DFT results

A sheet of monoclinic ordered MoS₁.₅Se₀.₅ in P2/m (1 ML) was studied in HSE06@PBE (remark: doubtful), where its ionization potential (IP) equals 5.65 eV.
Within DFT (PBEsol), a neutral Si-on-Sn antisite defect in orthorhombic Sn₂Si₅Ge₇ in Imm2 (28-atom simulation cell, with respect to the elemental phases) is found to have an energy of formation of -0.10 eV.
The (100) facet of tetragonal ordered In₀.₈Al₀.₂As in I4̄m2 (film thickness 8.5 Å) was studied in DFT (r2SCAN), where its ionization potential (IP) equals 5.20 eV.
Within PET-OMat-S (machine-learned potential), cubic PdPt₃ in Pm3̄m is found to have a ΔE_f of -0.04 eV atom⁻¹.
Within DFT (PBE), Ir substituting for Ru in RuNiAl2 in P4/mmm (1 in 8) is found to have a substitutional energy of -0.67 eV.
Within DFT-LDA, the (10-10) surface of WMo2 in P-3m1 (7.6 Å film) is found to have an average DOS within approximately ±0.2 eV of the Fermi level of 0.871 states/eV per atom.
rhombohedral InAlO₃ in R3c was studied in DFT (PBE), where its ΔE_f equals -2.19 eV atom⁻¹.
Within r2SCAN+D3(BJ), Bi3SbS6 in Cm is found to have a volume per atom of 25.8 Å^3/atom.
A (101) film of silver(I,III) oxide (AgO) (approximately 8 Å thick, with Se on the outermost O sites) was studied in DFT (PBEsol), where its workfunction equals 5.20 eV.
Within HSE06@PBE, the (0001) facet of α-quartz germania (film thickness 9.5 Å) is found to have an ionization potential (IP) of 9.61 eV.
The (0001) facet of hcp rhodium metal in P6₃/mmc (film thickness 8.8 Å) was studied in DFT-LDA (remark: doubtful: it includes the strain energy of another functional's geometry), where its surface energy σ equals 2.64 J m-2.
The (110) facet of tetragonal Fe₂CoPd in P4/mmm (film thickness 7.6 Å) was studied in revPBE, where its average DOS within approximately ±0.2 eV of the Fermi level equals 0.837 states/eV per atom and its max. atomic spin moment m_s equals 3.054 μB.
Within DFT (PBEsol), Mg3Zn2HgO6 in C2 is found to have a bulk elastic modulus of 122 GPa.
Within WC, the (11-20) surface of GeSnC2 in R3m (3.4 Å film) is found to have a workfunction of 4.12 eV.
Within PET-OMat-S (machine-learned potential), the (110) facet of tetragonal SnPbS₂ in P4/mmm (film thickness 8.7 Å) is found to have a surface energy σ of 0.22 J m-2.
A sheet of monoclinic PdTaNbS₆ in Cm (2 layers thick) was studied in r2SCAN+rVV10, where its workfunction equals 5.71 eV.
The (010) surface of Pt3Au2Ag in Amm2 (5.5 Å film) was studied in EAM (force field), where its surface energy σ equals 1.69 J m-2.
The (112̄0) facet of rhombohedral BaSrPI in R3m (film thickness 9.2 Å) was studied in DFT (PBEsol), where its surface energy σ equals 0.60 J m-2.
B2 cobalt aluminide was studied in RPBE, where its average DOS within approximately ±0.2 eV of the Fermi level equals 0.436 states/eV per atom and its ⟨v_F⟩ equals 3.063 10⁵ m/s.
A Ge atom occupying a P lattice site in tetragonal sodium tetraselenophosphate (Na₃PSe₄) in P4̄2₁c (site fraction 1/4) was studied in DFT (PBE), where its substitutional energy equals 0.29 eV.
Within DFT (PBE), the (010) facet of orthorhombic Ta₂VC₃ in Immm (film thickness 8.7 Å) (remark: doubtful: it includes the strain energy of another functional's geometry) is found to have a surface energy σ of 1.44 J m-2.
Within DFT (PBEsol), a neutral Al vacancy in a sheet of MgAl2H8 (44-atom cell) (remark: doubtful) is found to have an ionization potential (IP) of 5.60 eV.
In experiments on FeCl2 (hexagonal, R-3m), the density is 3.16 g/cm³ (298 K). FeCl2 in P42/mnm was studied in DFT (PBE) (remark: not the ground state), where its unit-cell parameter a equals 5.946 angstrom, its c-axis length equals 3.578 angstrom, its density equals 3.328 g/cm³, its mean nearest-neighbour (NN) spacing equals 2.444 angstrom and its smallest interatomic separation equals 2.444 angstrom.
When bulk TlBiSSe (trigonal layered, hexagonal setting, S/Se disordered, R-3m) is measured, the band gap is 0.03 eV (2 K, infrared magneto-transmission). Within rev-vdW-DF2, the (100) facet of monoclinic TlBiSSe in C2/m (film thickness 22.6 Å) is found to have a calculated electronic band gap of 0.63 eV.
Within DFT (PBE), a neutral Ti-on-Nb antisite defect in trigonal TiTaNbC₃ in P3m1 (simulation box of 24 atoms) is found to have an average outward movement of the atoms coordinating the defect site of -0.020 angstrom and a largest host-atom relaxation distance of 0.022 angstrom.
Within PET-OMat-S (machine-learned potential), an As atom occupying a Si lattice site (5-fold site) in tetragonal LaIrSi₃ in I4mm (site fraction 1/15) is found to have a substitutional energy of -0.07 eV.
Within DFT-LDA, orthorhombic ordered In₀.₅Ga₀.₅P₀.₇₅As₀.₂₅ in Amm2 is found to have a volume per atom of 22.8 Å^3/atom.
Within DFT (r2SCAN), monoclinic TaW₂Si₆ in C2/m is found to have a ΔE_f of -0.33 eV atom⁻¹.
triclinic TiGeSi₂N₄O₂ in P1 was studied in MACE-MPA-0+D3(BJ) (machine-learned potential), where its bulk elastic modulus equals 56 GPa.
A sheet of monoclinic NbWS₄ in Cm (2 layers thick) was studied in optB86b-vdW, where its workfunction equals 6.08 eV.
Within DFT (PBEsol), hexagonal HfWN₂ in P6̄m2 is found to have a volume per atom of 12.4 Å^3/atom.
Within DFT (PBEsol), cubic TlAg in Pm3̄m is found to have a volume per atom of 21.7 Å^3/atom.